Simulation summary

When Na3BN2 in P21/c, monoclinic is calculated with r2SCAN, the computed band gap is 2.20 eV. We ran HSE06 on strontium platinum silicide (Sr2Pt3Si5) in Ibam, orthorhombic and found that its computed band gap is 0.00 eV. We ran HSE06 on InSbS4 in I-4 and found that its computed band gap is 2.92 eV. When barium copper oxide (BaCu2O2) in I41/amd, tetragonal is calculated with HSE06, the computed band gap is 2.58 eV. We ran HSE06 on ErGaO3 in P63cm (remark: 4f levels left out) and found that its computed band gap is 4.73 eV. When barium gallium silicide (Ba4Ga3Si) in Pmm2, orthorhombic (no spin) is calculated with r2SCAN, the computed band gap is 0.00 eV. We ran r2SCAN on MgB9N in R-3m, rhombohedral and found that its computed band gap is 1.89 eV. We ran r²SCAN+rVV10 on sodium aluminum hydride (Na2AlH5) in C2/c, monoclinic (no spin) and found that its computed band gap is 3.40 eV. We ran HSE06+D3 on alacránite (As8S9) and found that its computed band gap is 2.36 eV. When CdSO4 in F-43m, cubic is calculated with r2SCAN, the computed band gap is 4.15 eV. When magnesium arsenide (MgAs2) in Pna21, orthorhombic is calculated with HSE06, the computed band gap is 1.78 eV. When Sr2TeF2 in P-3m1 is calculated with HSE06, the computed band gap is 2.60 eV. We ran HSE06 on K2ZnH4 in Pnma and found that its computed band gap is 5.26 eV. When Ca4Sb2Te in I-42d is calculated with HSE06, the computed band gap is 1.87 eV. We ran HSE06 on InAsSe in Pnma and found that its computed band gap is 1.33 eV. We ran HSE06 on BaCN2 in R-3c and found that its computed band gap is 3.28 eV. When Ca4N2S in Cmcm is calculated with DD-RSH-CAM, the computed band gap is 2.30 eV. When Mg(OH)F in Pnma is calculated with HSE06, the computed band gap is 6.89 eV. We ran HSE06 on Th2AsON in P3m1, trigonal and found that its computed band gap is 1.52 eV. In experiments on AgBiP2S6 (P-1), the band gap is 1.7 eV (powder, 295 K, diffuse reflectance). We ran r²SCAN+rVV10 on AgBiP2S6 in P-1 and found that its computed band gap is 1.36 eV. We ran GW (G0W0 from r²SCAN) on Dion–Jacobson phase Nb3Sr2CsO10 and found that its computed band gap is 3.36 eV. We ran HSE06 on Cs2AsTe3 in P21/c, monoclinic and found that its computed band gap is 1.57 eV. We ran HSE06 on Sr(OH)F in P21/m and found that its computed band gap is 6.13 eV. We ran HSE06 on BiMoO4 in Pna21 and found that its computed band gap is 0.32 eV. We ran HSE06 on Li2Rb2SiO4 in P-1, triclinic and found that its computed band gap is 5.73 eV. We ran HSE06 on Ir3Si in I4/mcm and found that its computed band gap is 0.00 eV. When BaSrAlSbO6 in F-43m is calculated with r2SCAN, the computed band gap is 2.69 eV. We ran HSE06 on BaS4O13 in C2/c, monoclinic and found that its computed band gap is 7.05 eV. When the Mn-In compound MnIn4 in Im-3m, cubic is calculated with r2SCAN, the computed band gap is 0.00 eV. We ran r2SCAN on RbOH in Cmc21 and found that its computed band gap is 4.33 eV. We ran optB86b-vdW on Hf2CSb in P63/mmc, hexagonal and found that its computed band gap is 0.00 eV. When GaAl3Sb4 in P-43m is calculated with G0W0 with spin-orbit coupling, the computed band gap is 1.08 eV.